cubic BaF2, at a pressure of 5 GPa; PBEsol+D3(BJ); calculated smallest direct gap: 7.374 eV; vs measured: BaF2 (Fm-3m) at ambient pressure: smallest direct gap 11.0 eV (far-UV reflectance)
rhombohedral NaN3, at a pressure of 6 GPa; LDA; calculated smallest direct gap: 4.109 eV
B3 BeS, +3% uniaxial deformation along [111], cell otherwise fixed; GW (G₀W₀@PBE); calculated smallest direct gap: 6.739 eV
B3 AlP, applied [110]–[001] shear of +1.2%; GW (G₀W₀@LDA); calculated smallest direct gap: 3.932 eV; vs measured: unstrained AlP (zincblende, F-43m): smallest direct gap 3.62 eV (300 K, excitonic gap, photoluminescence)
zinc blende ZnO, at a pressure of 6 GPa; GW (G₀W₀@PBE); calculated smallest direct gap: 1.926 eV; vs measured: ZnO (zinc blende, F-43m) at ambient pressure: band gap 3.27 eV
trigonal BaMg2Sb2 (No. 164), (0001) plane strained biaxially by +0.8%; PW91; calculated smallest direct gap: 1.464 eV
HfPtSi (F-43m); HSE06; calculated smallest direct gap: 2.847 eV
zinc blende AlN; HSE06@PBE; calculated smallest direct gap: 5.515 eV; vs measured: AlN (F-43m): smallest direct gap 5.93 eV (film, spectroscopic ellipsometry)